According to LDA, tetragonal Nb₂TaCN₂ in #107 (using the Nb₂VCN₂ cell parameters) has a density of electronic states g(E) within roughly 0.2 eV on either side of the Fermi level of 0.431 states/eV per atom.
At the r2SCAN level, monoclinic Ge₉C in #8 shows a density of electronic states g(E) within roughly 0.2 eV on either side of the Fermi level of 0.053 states/eV per atom.
At the MS2 level, cubic Nb₂Cd₃As₄ in #215 shows a density of electronic states g(E) within roughly 0.2 eV on either side of the Fermi level of 0.685 states/eV per atom.
According to r2SCAN, monoclinic NbWS₄ in #8 has a density of electronic states g(E) within roughly 0.2 eV on either side of the Fermi level of 0.406 states/eV per atom.
According to PBE, cubic CaLaMn₂O₆ in #225 has a density of electronic states g(E) within roughly 0.2 eV on either side of the Fermi level of 0.135 states/eV per atom and a highest spin magnetic moment among all atomic sites of 3.034 Bohr magnetons. As measured, La0.5Ca0.5MnO3 (alloy, Pnma) has an ordered moment of 2.02 μB (100 K, devitrified CE-type antiferromagnetic phase, same for Mn3+ and Mn4+, cooled in 7 T, warmed in 3 T, neutron diffraction).
According to r2SCAN, monoclinic TaNb₃N₄ in #12 (at 5 GPa) has a density of electronic states g(E) within roughly 0.2 eV on either side of the Fermi level of 0.360 states/eV per atom.
According to PBEsol, cubic Sc₃PbC in #221 has a density of electronic states g(E) within roughly 0.2 eV on either side of the Fermi level of 0.500 states/eV per atom, a modulus of rigidity (Hill average) of 82.87 GPa, an E_VRH of 196.8 GPa, an elastic stiffness c11 of 229.8 GPa, an elastic stiffness c12 of 42.61 GPa and an elastic stiffness c44 of 76.40 GPa.
According to r2SCAN, Fe2AlB2 in Cmmm has a density of electronic states g(E) within roughly 0.2 eV on either side of the Fermi level of 0.148 states/eV per atom, a DOS spin polarization near E_F of 59.74 % and a highest spin magnetic moment among all atomic sites of 1.606 Bohr magnetons. In the lab, Fe2AlB2 (Cmmm) shows an ordered moment of 1 μB (orthorhombic AlFe2B2 type, powder, for Fe, magnetometry).
At the LDA level, hexagonal RhCo in #187 (+2% (0001) biaxial strain) shows a density of electronic states g(E) within roughly 0.2 eV on either side of the Fermi level of 1.146 states/eV per atom, a ⟨v_F⟩ of 3.429 10⁵ m/s, a DOS spin polarization near E_F of -9.20 % and a highest spin magnetic moment among all atomic sites of 1.879 Bohr magnetons.
According to r2SCAN, orthorhombic AuIn₄ in #68 has a density of electronic states g(E) within roughly 0.2 eV on either side of the Fermi level of 0.375 states/eV per atom.
At the PBEsol level, Sn3Sb2 in Pn-3m (remark: doubtful: the k-mesh, or the interpolation on it, may be too coarse) shows a density of electronic states g(E) within roughly 0.2 eV on either side of the Fermi level of 0.308 states/eV per atom.
According to PBEsol, trigonal TaCrAlC in #164 (at 15 GPa) has a density of electronic states g(E) within roughly 0.2 eV on either side of the Fermi level of 0.391 states/eV per atom.
At the PBE level, MnP-type NiGe ((100) biaxial strain, ε_∥ = -2.4%, ε_⊥ = 0) shows a density of electronic states g(E) within roughly 0.2 eV on either side of the Fermi level of 0.278 states/eV per atom.
According to PBEsol, Heusler LiAg₂Sn has a density of electronic states g(E) within roughly 0.2 eV on either side of the Fermi level of 0.228 states/eV per atom, a ⟨v_F⟩ of 12.15 10⁵ m/s, an isotropically averaged Drude plasma energy of 7.094 eV and a ρ_0λ averaged over transport directions of 11.90 10⁻¹⁶ Ω m².
According to PBE, AgMg3 in P63/mmc (remark: doubtful) has a density of electronic states g(E) within roughly 0.2 eV on either side of the Fermi level of 0.291 states/eV per atom.
At the PBE level, tetragonal AgCuH₂O₂ in #115 shows a density of electronic states g(E) within roughly 0.2 eV on either side of the Fermi level of 0.176 states/eV per atom.
At the r2SCAN level, GeSiCSn in Cm (at 20 GPa) shows a density of electronic states g(E) within roughly 0.2 eV on either side of the Fermi level of 0.225 states/eV per atom.
According to PBE, tetragonal Ag₂CuAl in #123 (at 16 GPa) has a density of electronic states g(E) within roughly 0.2 eV on either side of the Fermi level of 0.272 states/eV per atom.
According to revPBE+D3(BJ), Se in Pbam has a density of electronic states g(E) within roughly 0.2 eV on either side of the Fermi level of 0.468 states/eV per atom and an E − E(P3121) of 88.77 meV atom⁻¹.
According to revPBE, YHfC4 in Pmmm (-0.5% biaxial strain in the (001) plane) has a density of electronic states g(E) within roughly 0.2 eV on either side of the Fermi level of 0.203 states/eV per atom.
At the PBE level, cubic NiFe in #221 shows a density of electronic states g(E) within roughly 0.2 eV on either side of the Fermi level of 1.600 states/eV per atom, a DOS spin polarization near E_F of -80.97 % and a highest spin magnetic moment among all atomic sites of 2.835 Bohr magnetons. In experiments on Fe0.5Ni0.5 (alloy, Fm-3m), the ordered moment is 2.6 μB (for Fe, neutron diffraction and magnetometry).
At the LDA level, trigonal Ru₃Ni₂ in #164 shows a density of electronic states g(E) within roughly 0.2 eV on either side of the Fermi level of 1.310 states/eV per atom.
At the PBE level, rhombohedral Zr₆CN₃ in #146 (uniaxial [0001] strain of +2.25%) shows a density of electronic states g(E) within roughly 0.2 eV on either side of the Fermi level of 0.632 states/eV per atom, an energy relative to the unstrained structure of 6.723 meV atom⁻¹ and a longitudinal stress in uniaxial tension (+) or compression (−) of 6.437 GPa.
At the PBE level, tetragonal AuSn₂ in #139 shows a density of electronic states g(E) within roughly 0.2 eV on either side of the Fermi level of 0.363 states/eV per atom and a ⟨v_F⟩ of 9.395 10⁵ m/s.
At the r2SCAN+rVV10 level, tetragonal ZrNbCN in #123 (-0.5% (001) biaxial strain) shows a density of electronic states g(E) within roughly 0.2 eV on either side of the Fermi level of 0.342 states/eV per atom and a ⟨v_F⟩ of 8.298 10⁵ m/s.
At the PBE level, monoclinic OsFeSb₃As in #6 (uniaxial [010] strain of -3%) (remark: doubtful) shows a density of electronic states g(E) within roughly 0.2 eV on either side of the Fermi level of 0.195 states/eV per atom.
According to r2SCAN, cubic CdSb in #216 has a density of electronic states g(E) within roughly 0.2 eV on either side of the Fermi level of 0.839 states/eV per atom and a ⟨v_F⟩ of 5.949 10⁵ m/s.
According to PBE, a 2D sheet of HfZrBi₂Br₂ has a density of electronic states g(E) within roughly 0.2 eV on either side of the Fermi level of 0.522 states/eV per atom.
According to PBEsol+D3(BJ), rhombohedral InAlPSb in #160 has a density of electronic states g(E) within roughly 0.2 eV on either side of the Fermi level of 0.418 states/eV per atom.
At the PBE level, tetragonal Li₂MnCoP₂ in #115 shows a density of electronic states g(E) within roughly 0.2 eV on either side of the Fermi level of 0.544 states/eV per atom.
According to PBE, tetragonal Ti₂CS₂ in #139 (remark: doubtful) has a density of electronic states g(E) within roughly 0.2 eV on either side of the Fermi level of 0.249 states/eV per atom.
According to PBEsol, cubic NaHg₃ in #221 (using the NaPb₃ cell parameters) has a density of electronic states g(E) within roughly 0.2 eV on either side of the Fermi level of 0.342 states/eV per atom, a modulus of rigidity (Hill average) of 3.30 GPa, an E_VRH of 8.53 GPa, an elastic stiffness c11 of 12.18 GPa, an elastic stiffness c12 of 4.11 GPa and an elastic stiffness c44 of 2.89 GPa.